Calculated properties

Li32O64RuTa31 (Amm2) by HSE06 hybrid DFT => computed energy gap 1.17 eV
In3Pd12Ta (I4/mmm) by r2SCAN meta-GGA => net magnetic moment μ 0.00 μB per atom
PdBr (R-3m) by r2SCAN+rVV10 => exfoliation energy 19.6 meV/Å²
Be4CdTe5 (I-4) by r2SCAN meta-GGA => ΔE_f -0.46 eV per atom
BiGa3Te2(101) slab (I4/mmm) by RPBE (remark: perhaps lowered by a distortion) => surface energy 0.08 J m⁻²
cubic strontium ferrate(IV) by BEEF-vdW => net magnetic moment μ 0.71 μB per atom [measured: saturation moment per atom 0.7 μB (in a saturating field, 4 K, pulsed-field magnetization along [111])]
Y3InO6 (R-3) by r2SCAN meta-GGA => theoretical density 5.48 g/cm³, decomposition energy (negative if stable) 9 meV atom⁻¹, cohesion energy 6.54 eV per atom
CrGeO2 (R-3m) by r2SCAN meta-GGA => ΔE_f -1.71 eV per atom
LiNiBO3 (P-6), neutral O vacancy by r2SCAN+U => vacancy-induced change in total magnetic moment 0.00 μ_B
In3Mg2Zr (P4/mmm), elements: metals by r2SCAN meta-GGA => energy cost of the most favourable interchange of two atoms of different species -0.10 eV
Ca2O12Rb2S3 (P213) by HSE06 hybrid DFT => computed min. direct gap 7.33 eV
O8Pb2Ti3 (C2/m), temperature: 300, carriers: electrons, doping: 19 by r2SCAN meta-GGA => computed fundamental gap including spin–orbit effects 1.84 eV
Cu4GeP8(211) slab (I41/a) by r2SCAN+rVV10 => surface energy 1.09 J m⁻²
ordered GeTe0.5Se0.5 (Pm), chlorine substituting for selenium by a hydrogen-like model (on r2SCAN+rVV10's band mass) (remark: a hydrogen-like estimate) => HSE06-calculated depth ΔE of the deepest defect level from the closer of E_c and E_v 0.00 eV, Cl donor level below the conduction band minimum (HSE06) 0.00 eV
InSiTe3 (R-3) by the study of doping limits (r2SCAN+rVV10, against HSE06's band edges) => p-type doping limit above the VBM 0.13 eV, n-type dopability limit below the conduction-band minimum (CBM) -0.25 eV
Ag2SiS3 (P21/c) by DD-r2SCANH with spin-orbit coupling => computed energy gap 2.97 eV
IrO6Sc2 (P321) by r2SCAN meta-GGA => bulk modulus B_0 172 GPa
BiTi3 (Cmcm) by DFT (PBEsol) => G-modulus 34 GPa, E-modulus 93 GPa
Co3NiSi8 (Pm-3m) by r2SCAN meta-GGA => theoretical density 5.08 g/cm³, decomposition energy (negative if stable) -9 meV atom⁻¹, cohesion energy 5.09 eV per atom, density of states at the Fermi energy 0.26 per eV per atom
Cu2HgSSe3Sn (Cm), sodium interstitial defect by the study of a defect (r2SCAN, against HSE06's band edges) => E_form (mid-gap Fermi level, growth conditions favoring the defect) 0.92 eV, formation energy of the interstitial with the Fermi level at midgap, referenced to the pure element -0.93 eV
CsCl-type CuY(110) slab by r2SCAN+rVV10 => work function Φ 3.35 eV
Ga3N3OZn (P1) by r2SCAN meta-GGA => G-modulus 91 GPa, E-modulus 235 GPa
Hf2Sb3Sn(012) slab (Pmn21) by r2SCAN+rVV10 => surface energy 1.13 J m⁻²
LaPt2Al2 (I4/mmm), (112) surface by r2SCAN meta-GGA => surface energy 1.29 J m⁻²
Dy2InTe (P4/mmm) by r2SCAN meta-GGA => ΔE_f -0.87 eV per atom
GaPSZn (R3m) by r2SCAN+rVV10 => net magnetic moment μ 0.00 μB per atom
CuLi2P (P63/mmc) by r2SCAN meta-GGA => G-modulus 50 GPa, E-modulus 119 GPa
Bi12GaO20 (I23) by r2SCAN+rVV10 => cell volume per atom 15.4 Å3/atom
rock-salt calcium oxide(100) slab (Fm-3m) by r2SCAN+rVV10 => electron affinity χ from a semilocal functional 0.26 eV, ionization energy (IE) calculated with a semilocal XC functional 4.42 eV [measured: CaO (Fm-3m): electron affinity 1 eV]
α-bismuth telluride(0001) slab by r2SCAN+D4 => ionization energy 5.65 eV [measured: Bi2Te3 (R-3m): ionisation energy 5.3 eV (photoemission threshold)]
Pd2ScSi (Pnma) by r2SCAN meta-GGA => bulk modulus B_0 151 GPa
Tm3Sb (P42/n) by r2SCAN meta-GGA => theoretical density 9.28 g/cm³, density of states at the Fermi energy 0.78 per eV per atom